{"compound": "rhombohedral BiBaO3", "space_group": "R-3", "method": "r2SCAN", "mean atomic volume [Å3/atom]": 16.6, "measured": "volume = 16.58 Å³/atom (diffraction)"}